Computed values

r2SCAN+rVV10 gives Cu5Ti2I13 [P1] a formation enthalpy of -0.49 eV/atom. r2SCAN gives CaCo2B2 [Cccm, #66] an atomic volume of 12.1 A^3/atom. the Bethe-Salpeter equation (on r2SCAN's bands) predicts that RbAuCl2 [I4/mcm, #140] (gap: HSE06) has a BSE-calculated electron–hole binding energy of the lowest-lying spin-singlet exciton of 1.233 eV, an energy separation from S1 to the first bright excitonic state of 618 meV, a total oscillator strength per unit volume of the lowest-energy bright exciton of 0.97 per nm³, an oscillator strength f of the lowest-energy bright exciton, maximized over light polarization of 2.9 per nm³ and a singlet–triplet exchange splitting of the lowest exciton of 509.0 meV. an independent-particle absorption spectrum (r2SCAN, shifted to HSE06's gap) predicts that GaTaO4 [Cmmm, #65] (gap: HSE06, wavelength: 589, thickness: 500) has a computed optical absorption edge minus bandgap of 0.64 eV, a polarization anisotropy of the absorption onset of 0.61 eV, an absorption coefficient at 589 nm of 0.00 per μm, a theoretical maximum solar cell efficiency for a film 500 nm thick of 0.0 %, an optical constant n at 589 nm of 2.14 and a birefringence at 589 nm of 0.183. r2SCAN gives rutile MnF2 [P42/mnm] a largest local moment of 4.22 μ_B, a saturation magnetic polarisation Js of 0.00 T and a lowest energy among non-FM spin configurations, referenced to FM of -32 meV per magnetic atom. Experiment gives it an ordered moment of 5 μB (rutile, for Mn). r2SCAN+D4 predicts that (SOCl2)2(Cl2) [P-1, #2] has a formation enthalpy of -0.57 eV/atom. G0W0 from HSE06 predicts that CaAl3GeS5 [P-3m1, #164] (start: HSE06) has a lowest direct QP gap from one-shot GW starting from HSE06 of 1.71 eV and a smallest vertical gap relative to the band gap Eg, both from HSE06-based G₀W₀ of 0.00 eV. r2SCAN+rVV10 predicts that Li3AuS2 [Ibam, #72] has a magnetic moment per atom of 0.00 μB/atom. r2SCAN predicts that Fe3Te [Pmmn, #59] (remark: the magnetic order is undecided) has a largest local moment of 2.95 μ_B, a saturation magnetic polarisation Js of 1.35 T, an absolute value of the spin polarization at EF of 8 % and a lowest energy among non-FM spin configurations, referenced to FM of 1 meV per magnetic atom. r2SCAN gives tetragonal ZrOS a ρ of 5.60 g/cm³, an energy relative to the most stable decomposition products of 29 meV atom⁻¹ and an energy of cohesion of 6.60 eV/atom. Experimentally, ZrOS (phase not stated) has a density of 4.87 g/cm³. PBE predicts that La3Os2Cu2Br2 [P3m1, #156] has a magnetic moment per atom of 0.11 μB/atom. r2SCAN+rVV10 gives Eu3GeS4Br2 [R3, #146] a computed energy band gap of 0.51 eV. r2SCAN predicts that Ca(ClO4)2 [P-1, #2] has a formation enthalpy of -0.66 eV/atom. As measured, Ca(ClO4)2 (Pbca) has a formation enthalpy of -176.09 kcal/mol (298 K). PBE gives Cs2AuSn [I-42m] a computed minimum direct energy gap of 0.73 eV. HSE06+D3 predicts that α-MnTe [P63/mmc, #194] has an atomic volume of 23.4 A^3/atom. Experiment gives it a volume of 26.62 Å³/atom (diffraction). r2SCAN predicts that LaNiGe [I41md] has a ρ of 7.08 g/cm³, an energy relative to the most stable decomposition products of -34 meV atom⁻¹, an energy of cohesion of 4.92 eV/atom and a density of states at the Fermi energy of 0.75 per eV per atom.